Computed values

Ba2CaPt4Bi3 (P-4m2) by r2SCAN+rVV10 -> cell volume per atom 26.1 Å^3/atom
Sm6IrO12 (R-3) by DFT (r2SCAN) -> cell volume per atom 14.5 Å^3/atom
triclinic C15H18ClNO2 (P-1) by r2SCAN+rVV10 -> cell volume per atom 8.8 Å^3/atom
hexagonal Gd2Co2I (P-6m2) by DFT (r2SCAN) -> cell volume per atom 23.9 Å^3/atom
BiF5 (C2/c) by r2SCAN+rVV10 -> cell volume per atom 14.2 Å^3/atom [experiment: BiF5 (I4/m): volume 15.26 Å³/atom (diffraction)]
Rb3Sr2BiO6 (C2/m) by DFT (r2SCAN) -> cell volume per atom 18.4 Å^3/atom
Ca2Mg3Au4 (P21/c) by DFT (r2SCAN) -> cell volume per atom 21.5 Å^3/atom
Ni3Pt12Cu (P4/mmm) by DFT (r2SCAN) -> cell volume per atom 14.3 Å^3/atom
ZrAu5 (C2/m) by DFT (r2SCAN) -> cell volume per atom 18.2 Å^3/atom
tetragonal ScTl (P4/mmm) by DFT (r2SCAN) -> cell volume per atom 22.9 Å^3/atom
LuRh (Pm-3m) by DFT (r2SCAN) -> cell volume per atom 18.5 Å^3/atom [experiment: volume 18.53 Å³/atom (diffraction)]
tetragonal Y2FeCoSi2 (P-4m2) by DFT (r2SCAN) -> cell volume per atom 17.6 Å^3/atom
tetragonal Ca2IrPt3Sn4 (P-4m2) by DFT (r2SCAN) -> cell volume per atom 21.8 Å^3/atom
Sc4BBr3Cl2 (C2/m) by DFT (r2SCAN) -> cell volume per atom 22.7 Å^3/atom
RbLiU2Se5 (I4/mcm) by r2SCAN+rVV10 -> cell volume per atom 25.8 Å^3/atom
hexagonal ScNi2Ga (P63/mmc) by DFT (r2SCAN) -> cell volume per atom 14.3 Å^3/atom [experiment: ScNi2Ga (Fm-3m): volume 13.67 Å³/atom (diffraction)]
Fr3FeCl5 (I4/mcm) by r2SCAN+U+rVV10 -> cell volume per atom 35.3 Å^3/atom
orthorhombic ZrFeAl (Amm2) by DFT (r2SCAN) -> cell volume per atom 16.2 Å^3/atom
rhombohedral niobium titanium phosphate (R3c) by DFT (r2SCAN) -> cell volume per atom 13.9 Å^3/atom
monoclinic Ba6Ag3Ge5 (Cm) by DFT (r2SCAN) -> cell volume per atom 30.8 Å^3/atom
monoclinic potassium lead chloride (P21/c) by r2SCAN+rVV10 -> cell volume per atom 26.9 Å^3/atom [experiment: volume 27.44 Å³/atom (diffraction)]
Pt2Zn2Ga (P-3m1) by DFT (r2SCAN) -> cell volume per atom 16.2 Å^3/atom
tetragonal YAgIn2 (P4/mmm) by DFT (r2SCAN) -> cell volume per atom 23.1 Å^3/atom
hexagonal GdNi2Ga3 (P6/mmm) by DFT (r2SCAN) -> cell volume per atom 15.5 Å^3/atom